Crystal & Space group & Case & Functional & Result & expt. \\
\hline
GaAl$_2$BAs$_4$ & Pmm2, orthorhombic & - & hybrid DFT (HSE06) & calculated smallest direct gap 1.507 eV & - \\
SnSiGe$_2$ & Pmm2, orthorhombic & - & hybrid DFT (HSE06) & calculated smallest direct gap 0.523 eV & - \\
ZnAlPSe & R3m & +2.4% biaxial strain in the (0001) plane, other dimensions held & hybrid DFT (HSE06) & calculated smallest direct gap 2.828 eV & - \\
AuPO$_4$ & I$\bar{4}$, tetragonal & - & hybrid DFT (HSE06) & calculated smallest direct gap 3.684 eV & - \\
LiScNiSi & F$\bar{4}$3m, cubic & +2.4% biaxial strain in the (001) plane & WC & calculated smallest direct gap 1.039 eV & - \\
Ba$_3$V$_2$O$_8$ & R$\bar{3}$m, rhombohedral & +1.5% uniaxial strain along [1-100] & hybrid DFT (HSE06) & calculated smallest direct gap 5.537 eV & unstrained Ba3V2O8 (R-3m): band gap 3.8 eV (powder, diffuse reflectance) \\
Y2CS & R3m & - & hybrid DFT (HSE06) & calculated smallest direct gap 1.073 eV & - \\
BeCdZn$_2$O$_4$ & R3m, rhombohedral & - & PBEsol+U & calculated smallest direct gap 0.596 eV & - \\
MgZn$_4$Se$_3$Te$_2$ & Cm, monoclinic & -2% biaxial strain in the (001) plane & DFT (PBEsol) & calculated smallest direct gap 1.162 eV & - \\
BeZn3S2Se2 & Pm & - & HISS & calculated smallest direct gap 3.469 eV; hole mass (harmonic mean over directions) 0.409 m_e; shear modulus (Hill average) 38.33 GPa; Young's modulus (Hill average) 98.52 GPa; Poisson's ratio (Hill average) 0.285; longitudinal speed of sound in a polycrystal 5.321 km/s & - \\
CsInBr$_2$ & R$\bar{3}$m, rhombohedral & +2.25% biaxial strain in the (0001) plane & hybrid DFT (HSE06) & calculated smallest direct gap 3.766 eV; energy relative to the unstrained cell 1.975 meV/atom; mean in-plane stress, positive in tension 0.323 GPa & - \\
MgBeZn2Te4 & R3m & -2.4% biaxial strain in the (10-10) plane & hybrid DFT (HSE06) & calculated smallest direct gap 2.602 eV; energy relative to the unstrained cell 9.446 meV/atom; mean in-plane stress, positive in tension -2.260 GPa & - \\
hexagonal InGaO$_3$ & - & +1.6% biaxial strain in the (11-20) plane, other dimensions held & CAM-B3LYP & calculated smallest direct gap 6.308 eV & unstrained InGaO3 (β-Ga2O3 type, C2/m): band gap 3.3 eV (approximate) \\
ZnO & I4cm, tetragonal & -3% biaxial strain in the (110) plane & hybrid DFT (HSE06) & calculated smallest direct gap 2.723 eV & unstrained ZnO (hexagonal, P63mc): band gap 3.35 eV \\
Ga2MoWO8F2 & P-4m2 & - & hybrid DFT (HSE06) & calculated smallest direct gap 4.926 eV & - \\
GaAl$_2$As$_3$ & C222$_1$, orthorhombic & - & GW (G0W0@r2SCAN) & calculated smallest direct gap 2.050 eV & - \\
InGa2AlAs4 & Pmm2 & -0.8% biaxial strain in the (001) plane & r2SCANh & calculated smallest direct gap 1.399 eV & - \\
ScSbS2 & P1 & - & rev-vdW-DF2 & calculated smallest direct gap 0.963 eV & - \\
Ba2Nb2O7 & C2/m & -1.5% uniaxial strain along [010] & GW (G0W0@PBEsol) & calculated smallest direct gap 5.751 eV & - \\
Sr$_2$SnO$_3$Se & Ama2, orthorhombic & - & hybrid DFT (HSE06) & calculated smallest direct gap 3.233 eV & - \\
CaTc$_2$O$_8$ & P$\bar{3}$m1, trigonal & - & DD-RSH-CAM & calculated smallest direct gap 6.727 eV & - \\
SnSiO4 & P2/c & - & rVV10 & calculated smallest direct gap 2.769 eV & - \\
zinc-blende SiGe & F$\bar{4}$3m, cubic & +1.2% biaxial strain in the (110) plane & DFT (LDA) & calculated smallest direct gap 1.147 eV & - \\
spinel CdIn$_2$O$_4$ & - & +2% biaxial strain in the (110) plane & HSE03 & calculated smallest direct gap 2.193 eV & - \\
Y$_2$Ga$_2$AlN$_5$ & R$\bar{3}$m, rhombohedral & - & RS-DDH & calculated smallest direct gap 2.521 eV & - \\
MgZn$_3$Se$_3$Te & Amm2, orthorhombic & +3% biaxial strain in the (001) plane & DFT (LDA) & calculated smallest direct gap 0.922 eV & - \\
CuGaS2 & R-3m & - & TASK & calculated smallest direct gap 1.988 eV & CuGaS2 (I-42d): band gap 2.33 eV \\
InAl$_4$P$_3$As$_2$ & Imm2, orthorhombic & -3.6% biaxial strain in the (001) plane & BLYP & calculated smallest direct gap 1.904 eV & - \\
BeZnSeTe & R3m, rhombohedral & - & hybrid DFT (HSE06) & calculated smallest direct gap 2.029 eV & - \\
YInS$_3$ & Cmc2$_1$, orthorhombic & on the lattice of ScInS3 & r2SCAN+D3(BJ)-ATM+SOC & calculated smallest direct gap 2.288 eV & - \\
Y2C3N6 & C2/m & - & evGW0@r2SCAN & calculated smallest direct gap 4.539 eV & - \\
Mg$_3$ZnO$_4$ & Pm, monoclinic & - & hybrid DFT (HSE06) & calculated smallest direct gap 4.339 eV & - \\